First-principles data

monoclinic MoGd$_{2}$O$_{6}$; r2SCAN+U; shear modulus 55 GPa; E 143 GPa
Mg8Hg3BeSe12 (P1); HSEsol; E$_{form}$ -1.08 eV atom⁻¹
β-K2SO4-type Ba$_{2}$SiO$_{4}$(001) slab; r2SCAN+rVV10; electron affinity (semilocal DFT) -1.08 eV; depth of the valence band maximum below the vacuum level in semilocal DFT 4.33 eV
Sn$_{3}$In$_{3}$La$_{2}$(111) slab (Pmmm, No. 47); r2SCAN; surface energy per unit area 0.70 J/m²
WO$_{3}$ (R3c, No. 161); r2SCAN; E$_{form}$ -2.30 eV atom⁻¹; vs expt.: WO3 (P21/c): formation enthalpy = -200.84 kcal/mol (298 K, yellow form)
Ho3CuSi2 (holmium copper silicide) (Pnma, No. 62); r2SCAN; E$_{form}$ -0.73 eV atom⁻¹
zircon-type VScO$_{4}$ (I4$_{1}$/amd, No. 141); r2SCAN+rVV10; volume 11.6 Å³/atom; vs expt.: volume = 11.72 Å³/atom (diffraction)
Mn2In2O7 (Fd-3m), (211) surface; r2SCAN; E$_{vac}$ − E$_{VBM}$ 5.75 eV